DFT results

RhCo3 in Pm-3m, (311) surface, 5.4 Å film; PBEsol; electronic density of states near the Fermi level (within about 0.2 eV): 1.364 states/eV per atom; spin polarisation of the electronic states near the Fermi level: -53.23 %; largest atomic spin magnetic moment: 1.949 μB
BaH5O3Br in P4/nmm; r²SCAN+D3(BJ); lattice constant a: 4.556 Å; c-axis lattice parameter: 11.66 Å [experiment: a = 4.557, c = 11.718 Å (diffraction)]
MgPbS2(11-20) surface in R-3m, 3.9 Å thick; LDA (remark: doubtful: it includes the strain energy of another functional's geometry); γ_surf: 0.4 J m⁻²
ZrZn3 in Pm-3m, Sc_Zr, 1-in-8 replacement; HSE06; electronic density of states near the Fermi level (within about 0.4 eV): 0.535 states/eV per atom
Ag5Cu3(100) surface in C2/m, 4.5 Å thick; HSE06 (remark: doubtful); electronic density of states near the Fermi level (within about 0.2 eV): 0.217 states/eV per atom
rock-salt lead monoselenide in Fm-3m, Be_Pb, 1-in-16 replacement; HISS; calculated width of the largest electronic gap close to EF: 0.861 eV; calculated HOMO-LUMO gap: 0.861 eV [experiment: undoped PbSe (Fm-3m): band gap = 0.27 eV (approximate)]
NbW3Al2N6 in R3; PBEsol+SOC (remark: doubtful: it includes the strain energy of another functional's geometry); enthalpy of formation: -0.7 eV per atom
RhAl6Ge2 in P31m, neutral Rh_Ge, 54-atom supercell; optB88-vdW; electronic density of states near the Fermi level (within about 0.4 eV): 0.266 states/eV per atom
Sr2SnS3Se in Ama2, neutral Sn_Sr (7-fold site), 28-atom supercell; LC-ωPBE; calculated width of the largest electronic gap close to EF: 7.684 eV; calculated HOMO-LUMO gap: 7.684 eV
Nb3Se4 in P63/m, Rh_Nb, 1-in-12 replacement; PBEsol; electronic density of states near the Fermi level (within about 0.4 eV): 0.437 states/eV per atom
Na4TaNb3Se6Te2 in Cm; PBEsol; mixing enthalpy with respect to P3m1 Na2Nb2Se3Te and P3m1 Na2Ta2Se3Te: 1.257 meV atom⁻¹
Al5P2AsSb2(11-20) surface in R3m, 4.1 Å thick; HSE06; ionization potential (IP): 6.0 eV
In3PAs2 in P63mc, neutral Vac_As (site 1 of 2), 36-atom supercell; LDA (remark: doubtful); total magnetization of the cell: 0.331 μB; largest atomic spin magnetic moment: 0.060 μB
L12-ordered Au3Cu, Hg_Au, doped with 8.33% mercury; r²SCAN+SOC; electronic density of states near the Fermi level (within about 0.4 eV): 0.275 states/eV per atom
Ga6NP3As2 in Pm, neutral P_As (site 2 of 2), 24-site supercell, all Δμ = 0 relative to the elemental phases; PBEsol+D3(BJ) (remark: doubtful: it includes the strain energy of another functional's geometry); E_f: -0.2 eV
SrAu2AgZn2 in P-3m1; r²SCAN+D4; enthalpy of formation: -0.4 eV per atom
Sb4TeSe3Br4 in P3m1; rVV10; K0: 27 GPa
MgCd2Sn2Se5(11-20) surface in R3m, 6.1 Å thick; PBEsol; mean distance to the closest neighbouring atom: 2.640 Å; geometric slab thickness excluding atomic radii: 4.411 Å; minimum interatomic distance: 2.543 Å
InNbO4 in P2/c, Zn substituting for In, 1 in 4; PBEsol; total magnetization of the cell: 0.995 μB; largest atomic spin magnetic moment: 0.115 μB
VMoNi12In2 in I4/mmm; vdW-DF3-opt2; electronic density of states near the Fermi level (within about 0.4 eV): 0.783 states/eV per atom
Ca10N4SeS3 in P1; PBEsol; average ε∞: 5.839; mean long-wavelength refractive index: 2.416
NbRuCu in I4mm; HISS; electronic density of states near the Fermi level (within about 0.2 eV): 0.240 states/eV per atom; ⟨vF⟩: 2.987 10⁵ m/s
Sc6InAl5 in Immm, neutral In_Al (site 1 of 3), 24-site supercell, all Δμ = 0 relative to the elemental phases; r2SCAN; E_f: 0.1 eV
LiScSi2O6 in C2/c; HSE06; minimum interatomic distance: 1.602 Å